Computed values

potassium fluoride (KF) (Fm-3m), at 15 GPa by PET-OMAD-S (machine-learned potential) -> bulk modulus K 97 GPa; vs lab value: KF (cubic, Fm-3m) at ambient pressure: bulk modulus 31.8 GPa (single crystal, 295 K, derived from single-crystal elastic constants)
ordered Hf0.25Zr0.25Ti0.5N (P4mm) by PBEsol -> E_f -1.87 eV atom⁻¹
CoAgAl2 (Fm-3m) by PET-OMat-S (machine-learned potential) -> E_f -0.19 eV atom⁻¹
CsCl-type SiRu (Pm-3m) by PET-OMat-S (machine-learned potential) -> volume per atom 12.7 Å³/atom
beta-lutetium disilicate by PET-OMAD-S (machine-learned potential) -> volume per atom 12.7 Å³/atom; vs lab value: volume 12.51 Å³/atom (293 K, diffraction)
Ti2ZrC3 (I4/mmm) by PBEsol -> E_f -0.85 eV atom⁻¹
AlB2-type hafnium diboride by r²SCAN -> c-axis resistivity scaling figure of merit (ρ_0λ) 23.17 10⁻¹⁶ Ω m²
titanium(III) nitride (TiN), at 5 GPa by PBE -> volume per atom 9.4 Å³/atom; vs lab value: TiN (Fm-3m) at ambient pressure: volume 9.51 Å³/atom (diffraction)
AlB2-type yttrium diboride (P6/mmm), -1% uniaxial strain along [11-20] by PBEsol -> DOS within ~0.2 eV of E_F 0.335 states/eV per atom, Fermi-surface average of v_F 5.987 10⁵ m/s, free-carrier plasma energy averaged over all directions 5.286 eV, direction-averaged resistivity scaling figure of merit (ρ_0λ) 11.16 10⁻¹⁶ Ω m², strain energy 1.349 meV per atom, uniaxial stress σ (positive in tension) -3.696 GPa
iridium (Ir), -3% biaxial strain in the (001) plane by optB86b-vdW -> volume per atom 13.9 Å³/atom; vs lab value: unstrained Ir (Fm-3m): volume 14.15 Å³/atom (diffraction)
B2NAs (P-4m2), -1.5% uniaxial strain along [110] by GFN1-xTB (tight binding) -> strain energy 2.240 meV per atom, uniaxial stress σ (positive in tension) -4.966 GPa
LiAgIn2Te4 (I-4) by HSE06@PBE -> calculated band gap E_g 1.58 eV
RhAl3 (P-6m2) by PET-OMAD-S (machine-learned potential) -> volume per atom 15.2 Å³/atom
dialuminum trisulfide (Al2S3) (Cc) by PBEsol -> theoretical density 2.349 g/cm³, lattice parameter β (conventional cell) 121.6 deg; vs lab value: Al2S3 (wurtzite): density 2550 kg/m³
Ga4P3N (P-43m) by PBEsol -> Vickers hardness (empirical model) 8.737 GPa, longitudinal acoustic velocity (polycrystalline average) 6.229 km s⁻¹, transverse sound velocity v_t of the polycrystalline aggregate 3.567 km s⁻¹, Θ_D (elastic) 453.5 K
hcp rhenium (P6_3/mmc), at 5 GPa by rev-vdW-DF2 -> calculated band gap E_g 0.00 eV; vs lab value: Re (P63/mmc) at ambient pressure: band gap 0 eV (a metal, no gap)